First-principles data

| formula | symmetry | functional | result | measured |
|---|---|---|---|---|
| MnNiP | P4/nmm, #129 | r2SCAN+rVV10 | density 6.64 g cm⁻³; energy relative to competing phases 17 meV atom⁻¹; cohesive energy per atom 4.61 eV per atom; DOS(E$_{F}$) 0.44 per eV per atom | - |
| MnO | I4cm | r2SCAN+U | volume per atom 14.9 Å3/atom | MnO (Fm-3m): volume 10.97 Å³/atom (diffraction) |